Formula & Symmetry & Case & Method & Remark & Result & experiment \\
\hline
wurtzite gallium mononitride & - & -0.5% [0001] uniaxial strain & r2SCAN meta-GGA & - & strain energy E$_{s}$ 0.341 meV per atom; uniaxial stress (+ tensile, − compressive) -1.697 GPa & - \\
SrZrGaSb (strontium zirconium gallium antimonide) & Amm2, orthorhombic & - & SevenNet-0 (machine-learned potential) & doubtful: it relaxed to a cell whose proportions differ from the given one's by over 8% & bulk modulus B 57 GPa & - \\
BrGeI$_{2}$Rb & Cm, monoclinic & - & PBE0 & - & calculated E$_{g}$ 2.04 eV & - \\
NbW$_{3}$Se$_{8}$ (niobium tungsten selenide) & Imm2, orthorhombic & - & GFN1-xTB (tight binding) & - & cell volume per atom 18.5 Å3/atom & - \\
AgBiO$_{2}$ (silver bismuth oxide) & R$\bar{3}$m, rhombohedral & - & HSEsol & - & calculated minimum vertical band gap 3.033 eV & - \\
TiSiC2 & P3m1 & +3.6% biaxial strain in the (0001) plane, other dimensions held & DFT (PBE) & - & total (electronic + ionic) dielectric constant 19.7 & - \\
AlCNb$_{2}$ & R$\bar{3}$m, rhombohedral & - & r2SCAN meta-GGA & - & density 6.308 g/cm^3; mean nearest-neighbour distance 2.360 Å; lattice parameter along the a axis 3.115 Å; unit-cell edge length c 21.13 Å; average distance from the Al site to its 6 nearest neighbors 2.920 Å & AlCNb2 (P63/mmc): density = 6.34 g/cm³ (polycrystal) \\
NaBiZr$_{2}$O$_{6}$ (sodium bismuth zirconium oxide) & R3, rhombohedral & 4 GPa & DFT-LDA & - & electron effective mass 0.62 m_0 & - \\
δ-hafnium(III) nitride & - & - & DFT-LDA & - & cell volume per atom 11.1 Å3/atom & volume = 11.53 Å³/atom (diffraction) \\
Hf$_{2}$S$_{2}$Se$_{4}$Zr & - & freestanding sheet, uniaxial ΔL/L$_{0}$ = +1.5% along the in-plane direction orthogonal to a shortest lattice vector & r2SCAN meta-GGA & doubtful & EA 4.97 eV & - \\
cubic aluminium arsenide & - & -4.5% equibiaxial strain in (110) & HSE06@PBE & - & calculated E$_{g}$ 1.20 eV & unstrained AlAs (F-43m): band gap = 2.15 eV (300 K) \\
Mn-Co-Pd compound MnCo$_{2}$Pd & P4mm, tetragonal & +3% [110] uniaxial strain & optB86b-vdW & - & total magnetic moment per atom 1.84 μB per atom & - \\
Al4PSb3 & Pmm2 & +1% biaxial strain in the (001) plane & r2SCAN meta-GGA & - & calculated minimum vertical band gap 0.949 eV & - \\
Co3Ni3Cd2C2 & Pmmm & - & WC & - & density of states within about 0.2 eV of the Fermi energy 0.681 states/eV per atom & - \\
ZnSiO3 & Imm2 & +2% biaxial strain in the (010) plane, other dimensions held & DFT (PBEsol) & - & calculated minimum vertical band gap 2.243 eV & - \\
InAlSb$_{2}$ (indium aluminum antimonide) & P3m1, trigonal & - & r2SCAN meta-GGA & - & cell volume per atom 32.2 Å3/atom & - \\
BaEu$_{2}$O$_{5}$Si & I4/mcm, tetragonal & - & PBE+U & - & formation energy -3.31 eV/atom & - \\
Hg$_{8}$S$_{3}$Se$_{2}$Te$_{3}$ & P4mm, tetragonal & - & DFT (PBE) & - & formation energy 0.14 eV/atom & - \\
VNbSe$_{4}$ (vanadium niobium selenide) & Cmmm, orthorhombic & +1% equibiaxial strain in (001) & DFT (PBEsol) & - & total magnetic moment per atom 0.09 μB per atom & - \\
Mo3 Re1 S7 Te1 & Cm, No. 8 & +2.25% biaxial strain in the (100) plane & DFT-LDA & - & density of states within about 0.4 eV of the Fermi energy 0.257 states/eV per atom & - \\
AlAsBiIn & P3m1, trigonal & - & DFT (PBE) & - & cell volume per atom 31.3 Å3/atom & - \\
WNbC & P3m1 & - & WC & - & cell volume per atom 13.1 Å3/atom & - \\
titanium(IV) oxide-II & Pbcn, orthorhombic & -0.5% [001] uniaxial strain & r2SCAN meta-GGA & without LO-TO splitting & highest optical phonon frequency at Γ 824 1/cm & unstrained TiO2 (rutile, P42/mnm): highest zone-centre phonon = 826 cm⁻¹ (B2g, highest Raman-active mode) \\
hcp iridium & P6$_{3}$/mmc, hexagonal & -2% equibiaxial strain in (0001) & DFT (PBEsol) & - & density of states within about 0.2 eV of the Fermi energy 1.121 states/eV per atom; average electron speed at the Fermi level 5.861 10⁵ m/s; direction-averaged in-plane stress σ$_{ip}$ (positive for tension) -14.78 GPa & - \\
RuVO4 & Cmmm & +0.5% biaxial strain in the (001) plane & DFT (PBEsol) & - & density of states within about 0.2 eV of the Fermi energy 0.561 states/eV per atom; strain energy E$_{s}$ 0.593 meV per atom; direction-averaged in-plane stress σ$_{ip}$ (positive for tension) 2.343 GPa & - \\
FeCo2 & P-3m1 & - & MS2 & - & total magnetic moment per atom 1.99 μB per atom & - \\
BiGeS$_{7}$Sb$_{3}$ & P3m1, trigonal & - & DFT-LDA & - & directionally averaged hole effective mass (harmonic mean) 0.333 m_0 & - \\
CdZn$_{4}$S$_{5}$ (cadmium zinc sulfide) & P3m1, trigonal & -2% equibiaxial strain in (0001) & r2SCAN meta-GGA & - & calculated E$_{g}$ 1.81 eV & CdZn4S5 (alloy, F-43m): band gap = 3.25 eV (film, 190 nm, optical absorption) \\
HfS$_{2}$Se$_{6}$Zr$_{3}$ & Pm, monoclinic & -1.5% [010] uniaxial strain & GFN1-xTB (tight binding) & doubtful: it relaxed to a cell whose proportions differ from the given one's by over 8% & strain energy E$_{s}$ 1.205 meV per atom; uniaxial stress (+ tensile, − compressive) -1.084 GPa & - \\
SiSe$_{2}$ (silicon(IV) selenide) & P3$_{2}$21, trigonal & - & MACE-MPA-0 (machine-learned potential) & - & elastic constant C$_{44}$ 16.35 GPa; Hill-averaged Poisson ratio 0.242; isotropic aggregate V$_{P}$ 3.372 km/s; polycrystalline transverse sound velocity 1.966 km/s; Θ$_{D}$ (elastic) 218.2 K & - \\
Mn-Fe-Pt compound MnFe$_{2}$Pt & Pmm2, orthorhombic & - & DFT (PBE) & - & lattice parameter along the a axis 3.091 Å; unit-cell parameter b 4.164 Å; unit-cell edge length c 8.345 Å; density 11.18 g/cm^3; mean nearest-neighbour distance 2.564 Å; minimum first-shell coordination distance d$_{min}$ of Fe 2.512 Å & - \\
Y-Ga compound YGa$_{3}$ & P6$_{3}$/mmc, hexagonal & - & DFT (PBEsol) & - & density 6.606 g/cm^3; lattice parameter along the a axis 6.197 Å; unit-cell edge length c 4.506 Å; average distance from the Y site to its 12 nearest neighbors 3.054 Å & - \\